PBEsol run on MgZn3S3Te (space group P3m1, no. 156) finished: cell length a = 3.970 Å, unit cell dimension c = 12.97 Å
PBE run on Ru2Co3AgAl6 (space group P-3m1, no. 164), Cd substitutional on Al (CdAl) (next to 3 Ag, 6 Al, 4 Co and 1 Ru), x_Cd = 5.56% finished: cell length a = 4.201 Å, unit cell dimension c = 10.43 Å, ⟨dNN⟩ (dopant site, 14-fold coordination) = 2.842 Å, ΔV_atom/V_atom = 1.507 %
PBEsol run on bcc Ta finished: cell length a = 3.283 Å, density = 16.99 g/cc, mean nearest-neighbour distance = 2.843 Å, separation of the closest pair of atoms = 2.843 Å; vs expt.: a = 3.3 Å (bcc, 298 K), density = 16.4 g/cm³ (near STP)
PBE run on PtNi3, (111) film, about 8 Å thick finished: cell length a = 5.171 Å, mean nearest-neighbour distance = 2.542 Å, distance between the outermost atomic planes = 6.346 Å
r2SCAN run on Ge3Si12P (space group P1, no. 1), near configuration finished: cell length a = 7.764 Å, cell length b = 7.734 Å, unit cell dimension c = 12.71 Å, minimum P–P separation = 2.278 Å
rev-vdW-DF2 run on CrSBr (space group Pmmn) finished: cell length a = 3.522 Å, cell length b = 4.708 Å, unit cell dimension c = 7.978 Å, density = 4.117 g/cc, mean nearest-neighbour distance = 2.422 Å, mean interlayer spacing ⟨d⟩ = 7.978 Å; vs expt.: a = 3.513, b = 4.746, c = 7.917 Å (single crystal, 15 K, synchrotron single-crystal X-ray diffraction, on the paper's own axes), density = 4.099 g/cm³ (single crystal, 294 K, X-ray density, single-crystal X-ray diffraction)
r2SCAN run on ScTaO4 (space group Pc, no. 7), N substitutional on O (NO) (site 1 of 4), x_N = 6.25% finished: cell length a = 5.061 Å, cell length b = 5.101 Å, unit cell dimension c = 5.157 Å, ⟨dNN⟩ (dopant site, 4-fold coordination) = 2.210 Å, ΔV_atom/V_atom = 0.406 %
PBE run on NbW2CrP2 (space group P4mm, no. 99), Mn substitutional on Nb (MnNb), 1-in-4 replacement finished: cell length a = 3.158 Å, unit cell dimension c = 8.580 Å, ΔV_atom/V_atom = -2.411 %